First-principles data

BaTl2O4 [No. 63] | DFT-HSE06 | calculated lowest direct bandgap 1.326 eV
PbHg2S2Se [No. 5], using the CdHg2S2Se cell parameters | AK13 | calculated lowest direct bandgap 1.772 eV
Cs3RbS2 [No. 115] | B3PW91 | calculated lowest direct bandgap 3.315 eV
Sn2Zn5S7 [No. 160] | DFT-HSE06 | calculated lowest direct bandgap 0.834 eV
Pb3CdS4 [P-43m] | AM05 | calculated lowest direct bandgap 1.374 eV
NaAlTiSe4 [No. 82] | CAM-B3LYP | calculated lowest direct bandgap 5.387 eV | median energy of optical excitations 9.134 eV
PbZrN2 [No. 122] | r2SCANh | calculated lowest direct bandgap 1.268 eV
Cs2PdHgBr6 [No. 139] | TASK | calculated lowest direct bandgap 1.707 eV
C4H5NO4S [No. 2], (001) in-plane biaxial strain of +4.5%, no out-of-plane cell relaxation | optB88-vdW | calculated lowest direct bandgap 3.863 eV
CH4N2Se [No. 129], 2 GPa | evGW0@r2SCAN | calculated lowest direct bandgap 6.671 eV
Pb2MgCdSn2Se6 [No. 5], ε_biax = -1.5% in the (010) plane | DFT-PBEsol (remark: doubtful: the gap is so narrow that the bands may be crossed or inverted) | calculated lowest direct bandgap 0.267 eV
LaGaWO6 [No. 149] | GW (G0W0 from r2SCAN) | calculated lowest direct bandgap 4.612 eV
Cd3Zn2S5 [No. 119] | DFT-HSE06 | calculated lowest direct bandgap 2.447 eV | median energy of optical excitations 7.120 eV
N [No. 2] | HSE06+D3(BJ) | calculated lowest direct bandgap 9.268 eV | hole effective mass (harmonic mean over directions) 4.990 m₀ [measured: N2 (Pa-3): optical gap = 8.5 eV (film, 6 K, VUV absorption)]
Zr3Si5C8 [No. 156], using the Ti3Si5C8 cell parameters | DFT-HSE06 | calculated lowest direct bandgap 0.710 eV
SbSe2 [C2/m], +3% biaxial strain in the (001) plane, other dimensions held | rev-vdW-DF2 | calculated lowest direct bandgap 0.599 eV
InGaS3 [No. 169], 3 GPa | GAM | calculated lowest direct bandgap 2.660 eV [measured: InGaS3 (P61) at ambient pressure: band gap = 2.73 eV (imaging spectroscopic ellipsometry)]
LiCoSe2 [No. 166] | HSE03 | calculated lowest direct bandgap 2.031 eV
Sr2Ti2SnO8 [No. 12], using the Ca2Ti2SnO8 cell parameters | LC-ωPBE | calculated lowest direct bandgap 10.46 eV
Ba3ZnSe4 [No. 167] | AM05 | calculated lowest direct bandgap 2.237 eV
LiAlSnSe4 [No. 82] | r2SCAN0 | calculated lowest direct bandgap 3.608 eV | median energy of optical excitations 7.347 eV
SnPt4S3Se7 [P3m1] | optB88-vdW (remark: doubtful: the result may owe much to the strain of another method's geometry) | calculated lowest direct bandgap 0.633 eV
Cs4Pb4I3Cl9 [No. 6], ε_biax = +3% in the (100) plane | DFT-HSE06 | calculated lowest direct bandgap 3.529 eV | hole effective mass (harmonic mean over directions) 1.821 m₀
SrGe2Br6 [C2/m] | Hartree-Fock | calculated lowest direct bandgap 9.226 eV
Sr2Ca2SiGe [No. 74], ε_biax = -3% in the (001) plane | DFT-HSE06 | calculated lowest direct bandgap 0.805 eV | E_strain 10.25 meV atom⁻¹ | mean in-plane stress σ∥ (positive = tensile) -1.784 GPa
Cu2MgGeS2Se2 [No. 5] | DFT-PBEsol | calculated lowest direct bandgap 0.429 eV
Ga5Al3As8 [Cm], at 2 GPa | DFT-PBEsol | calculated lowest direct bandgap 0.908 eV
C18H10Cl2O2S2 [No. 2], -2.4% [100] uniaxial strain | LAK | calculated lowest direct bandgap 1.462 eV [measured: unstrained C18H10Cl2O2S2 (P-1): optical gap = 2.08 eV (295 K, optical spectroscopy)]
Zn3S2Se [P-4m2] | B3LYP | calculated lowest direct bandgap 3.130 eV | median energy of optical excitations 7.379 eV
Ruddlesden-Popper Sr2SnO4 [I4/mmm], -1% uniaxial strain along [110] | DFT-HSE06 | calculated lowest direct bandgap 4.948 eV | E_strain 0.808 meV atom⁻¹ | uniaxial stress (tension positive) -1.653 GPa [measured: unstrained Sr2SnO4 (Cmce): optical gap = 4.6 eV (roughly, at an unstated temperature, by optical absorption)]
α-PbO2-type GeO2 [No. 60], ε_biax = -2% in the (010) plane | DFT-PBEsol | calculated lowest direct bandgap 2.139 eV [measured: unstrained GeO2 (rutile, P42/mnm): optical gap = 5.35 eV (direct-allowed transition)]
SrPbPBr [No. 25] | DFT-HSE06 | calculated lowest direct bandgap 1.756 eV | median energy of optical excitations 4.482 eV